DFT results

tetragonal AgLi (space group I4₁/amd, tetragonal)
functional: DFT-LDA
lowest optical phonon at the zone centre (negative if imaginary): 120.3 cm⁻¹

bcc rubidium, external pressure of 1.5 GPa
functional: AM05
calculated band gap: 0.00 eV
experiment: Rb (Im-3m) at ambient pressure: band gap = 0 eV (a metal, no gap)

tetragonal C₂GeSi (space group P-4m2, tetragonal), -0.5% uniaxial deformation along [001]
functional: PET-MAD-S 1.6 (machine-learned potential)
energy relative to the unstrained cell: 0.226 meV/atom
uniaxial stress, positive in tension: -1.349 GPa

rhombohedral barium titanate (space group R3m, rhombohedral), +1.5% uniaxial deformation along [0001]
functional: PET-MAD-S 1.6 (machine-learned potential)
volume: 13.2 Å³/atom
experiment: unstrained BaTiO3 (R3m): volume = 12.84 Å³/atom (diffraction)